Formula & Symmetry & System & Functional & Remark & Result & experimental value \\
\hline
TiVP$_{2}$ & Imm2 & (010) in-plane biaxial strain of +2.4%, no out-of-plane cell relaxation & DFT (LDA) & doubtful: the smearing may have much effect on the result & N(E) within ~0.2 eV of E$_{F}$ 0.959 states/eV per atom; average electron speed at the Fermi level 1.787 10⁵ m/s; largest local spin magnetic moment μ$_{spin}$ 0.000 μB & - \\
Li$_{2}$TaAsO$_{6}$ & R-3 & in the Li$_{2}$TaNbO$_{6}$ lattice & DFT-r2SCAN & - & calculated direct band gap 2.752 eV & - \\
cubic HfO2 & Fm-3m & - & GW (G0W0 from PBE) & - & calculated direct band gap 5.330 eV & HfO2 (monoclinic, P21/c): smallest direct gap = 5.61 eV (powder, 300 K, diffuse reflectance) \\
K4ZnP2 & C2221 & +3% biaxial strain in the (001) plane & TPSS & doubtful & hole effective mass (harmonic mean over directions) 1.485 m0 & - \\
VSnS$_{4}$ & P2/m & - & PBE+D3(BJ) & not the ground state & E$_{f}$ -0.65 eV per atom & - \\
4H-germanium & P6$_{3}$/mmc & (0001) in-plane biaxial strain of +4.5%, no out-of-plane cell relaxation & DFT-r2SCAN & - & energy difference ΔE with respect to the unstrained lattice 46.08 meV atom⁻¹; average in-plane stress (tensile positive) 6.440 GPa & - \\
ZrMnC & I-4m2 & - & DFT-PBE & - & N(E) within ~0.2 eV of E$_{F}$ 0.820 states/eV per atom; spin polarisation of the electronic states near the Fermi level 1.33 %; largest local spin magnetic moment μ$_{spin}$ 2.373 μB & - \\
HfPtTe$_{4}$ & P2/m & - & PBE+D3(BJ) & - & E$_{f}$ -0.47 eV per atom & - \\
PdFe3 & Fm-3m & - & DFT-PBEsol & - & bulk modulus B 196 GPa & - \\
TaOS & Cmmm & - & DFT-r2SCAN & - & cell volume per atom 15.4 Å3/atom & - \\
NbTa$_{3}$Si$_{4}$ & Pmmm & - & DFT (LDA) & doubtful: it includes the strain energy of another functional's geometry & E$_{f}$ -0.29 eV per atom & - \\
HZO & P2$_{1}$ & (001) in-plane biaxial strain of +2.4%, no out-of-plane cell relaxation & DFT-PBEsol & - & mean nearest-neighbour (NN) spacing 2.089 angstrom; minimum distance from Hf to its nearest neighbors 2.062 angstrom; first-shell Hf bond distance (max.) 2.301 angstrom & - \\
cubic BaCl2 & Fm-3m & - & RPBE & - & electron effective mass m* 0.37 m0 & - \\
dimanganese phosphide & P-62m & ferromagnetically ordered & DFT-r2SCAN & - & magnetization M 1.71 μ_B/atom & - \\
CuInAsCl & I212121 & +2% biaxial strain in the (100) plane & DFT (LDA) & - & cell volume per atom 23.7 Å3/atom & - \\
SrBaTi$_{2}$O$_{6}$ & Amm2 & - & PBEsol+U & - & electron effective mass m* 0.82 m0 & - \\